La<sub>3</sub>Ti<sub>2</sub>N<sub>3</sub>O<sub>4</sub> (space group I-4m2); r2SCAN meta-GGA; average volume per atom: 13.3 Å^3/atom
ZrCr<sub>2</sub>MoN<sub>4</sub> (space group P3m1), P3m1 site ordering, fraction of unlike pairs = 12%; DFT (PBEsol) (remark: not the ground state; doubtful: the run may have ended in a false, metastable or unconverged electronic or spin state); average volume per atom: 9.3 Å^3/atom
BaS<sub>2</sub> (barium disulfide) (space group Cmmm); PBE+D3(BJ); average volume per atom: 28.2 Å^3/atom; vs expt.: BaS2 (C2/c): volume 29.04 Å³/atom (diffraction)
Zn<sub>3</sub>GeO<sub>4</sub> (space group R3m); rev-vdW-DF2; average volume per atom: 12.5 Å^3/atom